DFT results

compound  symmetry  method  result  experimental value
cotunnite (PbCl₂)  Pnma  vdW-DF3-opt2  cell parameter a 7.569 Å; lattice parameter b 4.521 Å; c-axis lattice parameter 9.083 Å  a = 7.605 Å (compiled crystal data, on the paper's own axes)
forsterite (Mg₂SiO₄)  Pnma  DFT-r2SCAN  cell parameter a 10.164 Å; lattice parameter b 5.963 Å; c-axis lattice parameter 4.746 Å  a = 10.203, b = 5.982, c = 4.752 Å (295 K, diffraction, on the paper's own axes)
epsilon-FeSi  P2₁3  B3LYP  cell parameter a 4.543 Å  a = 4.489 Å (cubic)
full-Heusler VRu₂Ge  -  PBE0  cell parameter a 5.967 Å  -